Simulation summary

1. PdPtSi2 (Pmn21, #31), biaxial ε∥ = -1%, (001) plane: DFT-LDA volume 14.4 Å³ per atom
2. zinc-blende CdS (F-43m), +2% uniaxial strain along [111]: PBE+D3(BJ) volume 25.3 Å³ per atom; vs expt.: unstrained CdS (F-43m): volume = 24.81 Å³/atom (diffraction)
3. MgZnTe2 (P3m1): DFT-LDA density 4.819 g/cm³, mean distance to the nearest neighbour 2.651 Å, lattice constant a 4.353 Å, lattice constant c 28.97 Å, mean distance from the Te site to its 4 nearest neighbours 2.684 Å
4. Co2RhRu (P3m1, #156), (0001) plane strained biaxially by +1.5%, remaining dimensions unchanged: DFT-LDA density of states within about 0.2 eV of the Fermi level 1.082 states/eV per atom, mean Fermi velocity 3.586 10⁵ m/s, spin polarisation near the Fermi level -4.73 %, largest spin moment on one atom 1.510 μB, energy relative to the unstrained cell 11.00 meV/atom, mean in-plane stress, positive in tension 9.875 GPa
5. GaAlPSb (Pm, #6): GGA-PBEsol bulk modulus 66 GPa
6. GaIn3N4 (P3m1, #156), biaxial ε∥ = +3.6%, (10-10) plane: GGA-PBEsol volume 15.1 Å³ per atom
7. Ga2Al3PSb4 (R3m), +1% biaxial strain in the (0001) plane: DFT-LDA (remark: doubtful: the gap is so narrow that the bands may be crossed or inverted) theoretical band gap 0.02 eV
8. Ta4AlTe4Se4 (F-43m): r²SCAN (remark: doubtful: the average over energy may be far from the value at the Fermi level itself, and can even change the other way) density of states within about 0.4 eV of the Fermi level 0.589 states/eV per atom
9. CrSi2 (P6422): r²SCAN bulk modulus 220 GPa; vs expt.: bulk modulus = 172 GPa (single crystal)
10. SrCa2P2O8 (R-3m, #166), uniaxial strain ε = +2.4% along [0001]: r²SCAN volume 11.9 Å³ per atom
11. Cd2HfO4 (Pbam): SevenNet-l3i5 (machine-learned potential) volume 13.4 Å³ per atom
12. MoVS4 (P-3m1), -1% uniaxial strain along [1-100]: DFT-LDA magnetic moment 0.00 μB per atom
13. MgPbSSe (P3m1, #156): GGA-PBE volume 24.1 Å³ per atom
14. CsCl-type MnHg (Pm-3m): SevenNet-l3i5 (machine-learned potential) (remark: not the ground state; without LO-TO splitting) highest zone-center phonon 80 cm⁻¹
15. MoCr4CAs4 (P3m1, #156): GGA-PBE volume 13.3 Å³ per atom
16. CSi7 (Cm, #8): GGA-PBE density of states within about 0.2 eV of the Fermi level 0.052 states/eV per atom
17. Cd5STe4 (R3m): GGA-PBE theoretical smallest direct gap 0.272 eV
18. Cu3AgNi2 (Pm, #6), biaxial ε∥ = +1.2%, (001) plane: GGA-PBEsol theoretical band gap 0.00 eV
19. AlIn3PAs3 (R3m, #160), biaxial ε∥ = +0.75%, (0001) plane: PBE+D3(BJ) hole mass (harmonic mean over directions) 0.081 m_e
20. IrCuAl2 (P4/mmm): PET-OMat-S (machine-learned potential) (remark: without LO-TO splitting) highest zone-center phonon 370 cm⁻¹
21. AlHf2B2 (Cmmm, #65): SevenNet-l3i5 (machine-learned potential) formation energy -0.77 eV per atom
22. CoCuAl2 (P4/mmm): r²SCAN magnetic moment 0.15 μB per atom
23. Sr2SeSO2 (Pm, #6): GGA-PBEsol (remark: doubtful: the cells may differ in a second way, such as a distortion that only some of them made, so their differences needn't come from the stated change) energy relative to the R3m order -28.39 meV/atom
24. W2Nb2C3 (I4/mmm): GGA-PBEsol volume 11.8 Å³ per atom
25. 2D layered cesium antimony iodide, biaxial ε∥ = +1.6%, (0001) plane: GGA-PBE volume 50.4 Å³ per atom; vs expt.: unstrained Cs3Sb2I9 (P-3m1): volume = 45.73 Å³/atom (diffraction)
26. InBN2 (R3m): MACE-MPA-0 (machine-learned potential) (remark: without LO-TO splitting) highest zone-center phonon 1077 cm⁻¹
27. Cd3SeTe2 (P3m1), at 1.5 GPa: PBE+D3 (remark: without LO-TO splitting) highest zone-center phonon 192 cm⁻¹
28. BiAgCl4 (C2/m, #12): GGA-PBE theoretical smallest direct gap 1.666 eV
29. TiVO4 (I-4m2), -3% biaxial strain in the (110) plane: GGA-PBE volume 11.0 Å³ per atom
30. AlRu2Ti (P4/mmm, #123), uniaxial ε_[001] = +3%, ε⊥ = 0: GGA-PBE density of states within about 0.2 eV of the Fermi level 0.648 states/eV per atom, mean Fermi velocity 3.728 10⁵ m/s, energy relative to the unstrained cell 13.44 meV/atom, uniaxial stress, positive in tension 9.711 GPa
31. Si2P2O (Cmc21): TPSS hole mass (harmonic mean over directions) 0.853 m_e
32. TiSi2C2Sn (P3m1, #156): DFT-LDA density of states within about 0.4 eV of the Fermi level 0.441 states/eV per atom, spin polarisation near the Fermi level 4.80 %, largest spin moment on one atom 0.263 μB